DFT results

When hexagonal Hf₃Mo₃BeAs₂ [P-62m, No. 189] is calculated with DFT (PBEsol), the formation energy from the elements is -0.56 eV atom⁻¹.
When Hf2Nb3 [I4/mmm] (wavelength: 633, thickness: 10) is calculated with DFT (PBE), the smallest eigenvalue of the plasma frequency tensor is 4.79 eV, the reflectivity R(λ = 633 nm) is 56 %, the LSPR quality factor −ε′/ε″ (λ = 633 nm) is 0.53, the CIE L* is 74, the CIELAB a* is 6 and the b* value is -1.
When half-Heusler HfIrSb is calculated with r²SCAN with spin-orbit coupling, the signed inversion gap at the r2SCAN level (positive if normal, negative if inverted) is 1.26 eV.
When trigonal NaCrTe₂ [P-3m1, No. 164] is calculated with DFT (r2SCAN), the separation ΔE between the top valence band and the next lower band at the hole band edge is 0.00 eV, the smallest splitting between the lowest and next conduction bands near the conduction band minimum is 0.24 eV and the minimum energy spacing between the highest and second-highest valence bands near the band edge is 0.00 eV.
When rhombohedral PbZrO3 [R3m] is calculated with DFT (PBEsol), the calculated energy gap is 3.02 eV.
We ran DFT (r2SCAN) on orthorhombic RbAu [P2₁2₁2₁, No. 19] and found that its calculated energy gap is 0.63 eV.
When monoclinic WS₄ [Cm, No. 8] is calculated with r²SCAN+D4, the average volume per atom is 20.9 A^3/atom.
When rhombohedral CsSiBr₃ [R3m, No. 160] is calculated with DFT (r2SCAN), the formation energy from the elements is -1.13 eV atom⁻¹.
When tetragonal Sc₂Ni [I4/mcm, No. 140] is calculated with DFT (r2SCAN), the net spin moment is 0.34 μ_B/atom.
We ran hybrid DFT (HSE06) on rhombohedral CdCN₂ [R-3m, No. 166] and found that its average volume per atom is 13.3 A^3/atom. Experimentally, it has a volume of 13.10 Å³/atom (diffraction).
When AlBr3 [C2/m] is calculated with DFT (r2SCAN), the net spin moment is 0.00 μ_B/atom.
We ran a calculation of effective masses (r²SCAN on HSE06's structure, without spin-orbit coupling) on chalcopyrite In₀.₅Al₀.₅As [I-42d, No. 122] and found that its lowest hole effective mass in any crystal direction is 0.48 mₑ, its highest hole effective mass in any crystal direction is 0.50 mₑ, its separation ΔE between the top valence band and the next lower band at the hole band edge is 0.02 eV, its smallest splitting between the lowest and next conduction bands near the conduction band minimum is 0.51 eV, its minimum energy spacing between the highest and second-highest valence bands near the band edge is 0.00 eV and its direction-averaged effective mass of electrons or holes, whichever is heavier (r2SCAN) is 0.49 mₑ.
We ran DFT (r2SCAN) on cubic La₂CF [Fd-3m, No. 227] and found that its crystal density is 6.54 g/cc, its decomposition energy (negative if stable) is 2 meV atom⁻¹, its cohesive energy is 5.76 eV atom⁻¹ and its N(EF) is 0.38 per eV per atom.
When Cs2Cd2W3O12 [R3] is calculated with DFT (r2SCAN), the optical permittivity ε_opt is 2.44, the wavenumber of the lowest optical phonon at the Γ point is 5 cm^-1 and the maximum zone-center phonon frequency with LO-TO splitting is 1002 cm^-1.
We ran rev-vdW-DF2 on rhombohedral InSCl [R3m, No. 160] and found that its formation energy from the elements is -0.89 eV atom⁻¹.
When monoclinic LaBi₃S₆ [P2₁/m, No. 11] is calculated with DFT (r2SCAN), the optical permittivity ε_opt is 10.18.
We ran Boltzmann equation in PET-MAD, on a structure that the potential relaxed and DFT didn't on BaPt3Se4 [P4/m] (temperature: 300) and found that its orientationally averaged κph at T = 300 K from the BTE with MLIP force constants is 6.41 W/(m·K), its lattice contribution to the thermal conductivity at 300 K, maximum over all directions (Boltzmann transport, machine-learnt potential) is 11.14 W/(m·K), its lowest directional lattice thermal conductivity at 300 K from the Boltzmann transport equation with a machine-learning interatomic potential is 4.04 W/(m·K), its lattice thermal conductivity anisotropy ratio κ_max/κ_min at 300 K (BTE, machine-learned potential) is 2.76, its isotropic average of κl at 300 K in the absence of isotopic disorder (MLFF-based Boltzmann transport calculation) is 6.54 W/(m·K) and its mean relative phonon linewidth at 300 K (BTE, machine-learning potential) is 0.7 %.
When cubic NaSbSe₂ [Fd-3m, No. 227] is calculated with DFT (r2SCAN), the average volume per atom is 25.7 A^3/atom.
When monoclinic K₄PdAuH₈ [C2/m, No. 12] is calculated with r²SCAN+rVV10, the net spin moment is 0.00 μ_B/atom.
We ran r²SCAN+rVV10 on trigonal Mg₃Sb₂ [P-3m1, No. 164] (remark: without LO-TO splitting) and found that its ω_max(Γ) is 253 cm^-1.
When gamma-Sr₂GeSe₄ is calculated with DFT (PBEsol), the formation energy from the elements is -1.31 eV atom⁻¹.
We ran DFT (r2SCAN) on hexagonal RbNbS₂ [P6₃/mmc, No. 194] and found that its average volume per atom is 21.2 A^3/atom.
When tetragonal SrB₂C₂ [I4/mcm, No. 140] is calculated with DFT (r2SCAN), the average volume per atom is 11.8 A^3/atom.
We ran DFT (r2SCAN) on rhombohedral LiN₃ [R-3m, No. 166] and found that its maximum local magnetic moment is 0.08 μB, its spontaneous magnetization is 0.14 T, its abs(P(EF)) is 65 % and its energy of the lowest non-ferromagnetic order relative to the ferromagnetic state is 6 meV per magnetic atom.
We ran G0W0 with spin-orbit coupling on orthorhombic Tl₃InCl₄ [Pmm2, No. 25] and found that its calculated energy gap is 2.96 eV.
We ran DFT (r2SCAN) on tetragonal Na₆PbO₅ [I4mm, No. 107] and found that its average volume per atom is 13.7 A^3/atom. Measurements on it find a volume of 13.72 Å³/atom (diffraction).
When tetragonal Tl₄SnTe₃ [I4/mcm, No. 140] is calculated with hybrid DFT (HSE06), the calculated direct gap Eg^dir is 0.23 eV.
When hexagonal Na₂Mo₃As₃ [P-6m2, No. 187] is calculated with a learned potential, quasi-harmonic to first order, on a structure that the potential relaxed and DFT didn't, the orientationally averaged coefficient of linear thermal expansion α at 300 K from a machine-learned interatomic potential is 20.5 ppm/K, the Grüneisen parameter γ at 300 K (MLIP) is 1.15, the thermal pressure coefficient at 300 K from a machine-learning potential is 2.17 MPa/K, the linear thermal expansion coefficient along the a axis at 300 K from a machine-learning potential is 22.4 ppm/K, the MLIP-predicted axial thermal expansion coefficient αb at 300 K is 22.4 ppm/K and the thermal expansion coefficient along the c axis at 300 K from a machine-learned potential is 16.9 ppm/K.
When rhombohedral MgBeAlCl₇ [R3, No. 146] is calculated with time-dependent LDA, the main EELS peak energy (TDDFT) is 19.4 eV.
We ran DFT (r2SCAN) on tetragonal NaAlGeO₄ [I-4, No. 82] and found that its average volume per atom is 13.9 A^3/atom.
When monoclinic Bi₃Se₂S₂Cl [C2/m, No. 12] is calculated with r²SCAN+D4, the formation energy from the elements is -0.56 eV atom⁻¹.
We ran PET-MAD, in a cluster expansion on structures that the potential relaxed and DFT didn't on cubic ordered Ta₀.₅Nb₀.₅ [Pm-3m, No. 221] (pair: Nb Ta) and found that its order–disorder Tc (MLIP cluster expansion) is 69 K, its complete disordering temperature (MLIP-based cluster expansion) is 77 K, its anti-site defect concentration at T = 1000 K (MLIP-trained CE) is 50 % and its ordering energy from an MLIP-based cluster expansion is 4 meV atom⁻¹.